Simulation summary

Ge4Mn3MoSm2 (Pm, No. 6) | r²SCAN (remark: 4f levels left out) | computed electronic band gap 0.00 eV
CrS3Y (Pnma, No. 62) | r²SCAN+rVV10 | computed electronic band gap 1.10 eV
Br6CCs7N (R3, No. 146) | r²SCANh | computed electronic band gap 5.97 eV
Al4Ge5Pt (Pmma, No. 51) | r²SCAN | computed electronic band gap 0.00 eV
O6SSr3 (I41/amd, No. 141) | r²SCAN | computed electronic band gap 2.29 eV
Mg3O6Te (R-3, No. 148) | HSE | computed electronic band gap 5.10 eV
Pb3SiZr5 (P63/mcm, No. 193) | r²SCAN | computed electronic band gap 0.00 eV
RaMn2N2 (I-4m2) | HSE | computed electronic band gap 0.00 eV
Ge3La3Sc (R3c, No. 161) | r²SCAN | computed electronic band gap 0.00 eV
N13O3W9 (Cm, No. 8) | HSE | computed electronic band gap 1.01 eV
C4Nb3Ta (R-3m, No. 166) | r²SCAN | computed electronic band gap 0.00 eV
Al2MgSe4 (R-3m, No. 166) | HSE | computed electronic band gap 2.09 eV
Bi2Mo3O12 (P21/c, No. 14) | HSE | computed electronic band gap 3.52 eV [observed: band gap 2.88 eV]
Fe4MgO7 (C2/c, No. 15) | HSE | computed electronic band gap 4.02 eV
GePt2Ti (P63/mmc, No. 194) | r²SCAN | computed electronic band gap 0.00 eV
CoGa3Li2Pt6 (I4/mmm, No. 139) | r²SCAN | computed electronic band gap 0.00 eV
Cs12Pb5S4Sn3Ti (P1, No. 1), start: r²SCAN | GW (G₀W₀@r²SCAN) | computed electronic band gap 1.74 eV
InW2N5 (Pbam) | r²SCAN | computed electronic band gap 1.55 eV
Tl6Ba6Hf4IrTa7O36 (R-3m) | HSE | computed electronic band gap 2.87 eV
CuLa2O6Ti (Pca21, No. 29) | HSE | computed electronic band gap 2.82 eV
AgO2Sc (R-3m, No. 166) | HSE | computed electronic band gap 2.77 eV [observed: optical gap 3.8 eV (powder, diffuse reflectance)]
O2Si (Ia-3d, No. 230) | r²SCAN0 | computed electronic band gap 8.73 eV [observed: O2Si (quartz, P3121): band gap 9.0 eV (approximate)]
B19Br5FN17O2Sb4 (P1, No. 1) | HSE | computed electronic band gap 1.43 eV
Os5ScTa3Zr (R3m, No. 160) | r²SCAN | computed electronic band gap 0.00 eV
Ir4Sc3 (I4/mmm, No. 139), nonmagnetic calculation | r²SCAN | computed electronic band gap 0.00 eV
GaO6V2 (P21/c, No. 14) | r²SCAN | computed electronic band gap 0.13 eV
Al2AuCr (Fm-3m, No. 225) | r²SCAN | computed electronic band gap 0.00 eV
BaTh3ON4 (R3m) | HSE | computed electronic band gap 1.95 eV
HgMnS2 (C2/m, No. 12) | r²SCAN | computed electronic band gap 0.59 eV
La2PtO5 (P21/c) | r²SCAN | computed electronic band gap 2.49 eV
Cu5FeO13Sc6 (P3m1, No. 156) | r²SCAN+U | computed electronic band gap 1.48 eV
NaO5OsSi (C2/c, No. 15) | HSE | computed electronic band gap 2.31 eV